Calculated properties

monoclinic Pt3AlLa4Ge4 (C2) by PET-OMAD-S (machine-learned potential) → average volume per atom 22.6 Å³ per atom
tetragonal Bi2Sr4O (I4/mmm) by PBEsol+D3 → highest Gamma-point phonon wavenumber of the calculated cell 302.4 1/cm
Al4CO4 (Cmc21), +2.25% uniaxial strain along [001] by HSE06 → minimum optical phonon frequency ω_min at the Γ point (imaginary modes negative) 159.8 1/cm
BeCd4Se3Te2 (Imm2) by r2SCAN → average volume per atom 28.7 Å³ per atom
rhombohedral Sc4Ba3O9 (R-3) by PBEsol → computed minimum direct band gap 3.663 eV
cubic AlCoNiTi (F-43m) by r2SCAN → mean Ni-site bond distance (CN = 8) 2.517 Å
wurtzite BeTe, under 4 GPa pressure by LDA → computed E_gap 2.05 eV [experiment: BeTe (F-43m) at ambient pressure: band gap 2.8 eV (indirect)]
tetragonal Lu2Ba3S6 (I4/mmm) by r2SCAN+D3(BJ)-ATM → hole effective mass (harmonic mean over directions) 0.697 m_e
monoclinic ordered Hg0.5Zn0.5Te0.25S0.75 (Cm) by optPBE-vdW (remark: without LO-TO splitting) → highest optical phonon frequency at Γ 281 1/cm
monoclinic Sn3Pb3Se2Te4 (C2/m) by HSE06 → computed minimum direct band gap 0.489 eV
rhombohedral ordered Ga0.25Al0.75N (R3m), (0001)-plane biaxial strain: -1% by RS-DDH → computed E_gap 4.68 eV [experiment: Ga0.25Al0.75N (alloy, wurtzite, P63mc): band gap 5.25 eV (film, 300 K, deep-UV photoluminescence)]
hexagonal HfVS4 (P-6m2) by LDA (remark: doubtful: it includes the strain energy of another functional's geometry) → formation enthalpy -1.18 eV per atom
cubic PdTe2 (Pa-3) by PET-OMAD-S (machine-learned potential) → polycrystalline P-wave velocity 3.582 km s⁻¹, S-wave velocity of the polycrystalline material 1.550 km s⁻¹, θD from the mean sound velocity 181.2 K [experiment: PdTe2 (layered transition metal dichalcogenide, P-3m1): Debye temperature 212 K (single crystal, calorimetric, relaxation calorimetry)]
YTiGe (P4/nmm) by PET-OMat-S (machine-learned potential) → formation enthalpy -0.72 eV per atom
monoclinic InSb3P2As2 (Cm), constrained to the InGa3P2As2 lattice by PET-OMAD-S (machine-learned potential) (remark: without LO-TO splitting) → highest optical phonon frequency at Γ 261 1/cm
orthorhombic Ba4P2S (Cmce) by r2SCAN → formation enthalpy -1.41 eV per atom
triclinic GaKSiSeS3 (P1) by HSE06 → mass density 2.695 g/cc, mean nearest-neighbour distance 2.311 Å, unit-cell parameter a 6.333 Å, lattice constant b 6.351 Å, length of lattice vector c 6.487 Å, mean Si-site bond distance (CN = 4) 2.176 Å
Be3ZnSeTe3 (Pm), +2% biaxial strain in the (100) plane by PET-OMAD-S (machine-learned potential) (remark: without LO-TO splitting) → highest optical phonon frequency at Γ 505 1/cm
orthorhombic Sn2AgNi2Pd (Cmmm) by WC → density of states N(E) averaged over approximately EF ± 0.4 eV 0.512 states/eV per atom
TaRhCo (P63/mmc) by rSCAN → average volume per atom 13.7 Å³ per atom
AuAsTe4 (C2/m) by PBEsol → density of states N(E) averaged over approximately EF ± 0.2 eV 0.482 states/eV per atom, modulus of rigidity (Hill average) 23.82 GPa, aggregate Young's modulus Y (VRH) 64.26 GPa, Voigt-Reuss-Hill Poisson ratio ν_VRH 0.349, polycrystalline P-wave velocity 3.514 km s⁻¹, S-wave velocity of the polycrystalline material 1.694 km s⁻¹
Au2AsPO8 (C2), +3.6% uniaxial strain along [010] by PBEsol → static relative permittivity 6.0
Ir4S3OCl4 (P3m1) by DD-PBE0 → computed E_gap 2.24 eV
CaSb2HfO6 (R3), on the lattice of CaSb2TiO6 by PBEsol → mean nearest-neighbour distance 2.051 Å, mean Hf-site bond distance (CN = 6) 2.090 Å